First-principles data

trigonal ordered RbSe0.75S0.25 [P3m1, no. 156] was studied in hybrid DFT (HSE06), where its volume per atom equals 38 Å^3/atom.
Within PET-OMAD-S (machine-learned potential), ScAl3AsS3 [Immm] is found to have a volume per atom of 18 Å^3/atom.
Within DFT (r2SCAN), monoclinic Cd2 Mg2 S1 Se5 Zn2 [C2, no. 5] is found to have a volume per atom of 25 Å^3/atom.
Ti3TaC [Pm-3m] was studied in SevenNet-l3i5 (machine-learned potential), where its volume per atom equals 15 Å^3/atom.
tetragonal Ag1 Fr1 Hg1 S2 [I-4m2, no. 119] was studied in PET-MAD-S 1.6+D3(BJ) (machine-learned potential), where its volume per atom equals 27 Å^3/atom.
monoclinic Cl3 Hg3 N1 [Pm, no. 6] was studied in DFT (r2SCAN), where its volume per atom equals 25 Å^3/atom.
Within PBE0-1/3+SOC, RbIO3 [Pmn21] is found to have a volume per atom of 19 Å^3/atom. In the lab, RbIO3 (Pm-3m) shows a volume of 18.47 Å³/atom (diffraction).
Within hybrid DFT (HSE06), D022 TaPd3 ((001) plane strained biaxially by +3%) is found to have a volume per atom of 16 Å^3/atom. In the lab, unstrained TaPd3 (I4/mmm) shows a volume of 15.01 Å³/atom (diffraction).
Within WC, wurtzite ZnSe [P6_3mc, no. 186] ((10-10) plane strained biaxially by -4.5%) is found to have a volume per atom of 22 Å^3/atom. Experiment gives unstrained ZnSe (P63mc) a volume of 22.39 Å³/atom (diffraction).
orthorhombic Hf1 Ir4 Ti3 Y2 [C222, no. 21] (-1.6% strain applied along the [100] axis) was studied in DFT (PBEsol), where its volume per atom equals 19 Å^3/atom.
tetragonal ordered CuIn0.5Ga0.5 [P4/mmm, no. 123] was studied in HSE12s, where its volume per atom equals 16 Å^3/atom.
triclinic Br4 I2 In1 Na1 Sr2 [P1, no. 1] (under 0.5 GPa) was studied in hybrid DFT (HSE06), where its volume per atom equals 39 Å^3/atom.
rhombohedral Pb1 Sn1 [R-3m, no. 166] (-3% strain applied along the [1-100] axis) was studied in DFT (PBEsol), where its volume per atom equals 38 Å^3/atom.
Within r2SCAN+rVV10, NaAgGa2S4 [I-4] is found to have a volume per atom of 22 Å^3/atom.
Within DFT (r2SCAN), SrTaN2 [R-3m] is found to have a volume per atom of 13 Å^3/atom.
Within HSE06+D3(BJ), tetragonal Bi1 I2 Lu1 O2 [P4mm, no. 99] is found to have a volume per atom of 22 Å^3/atom.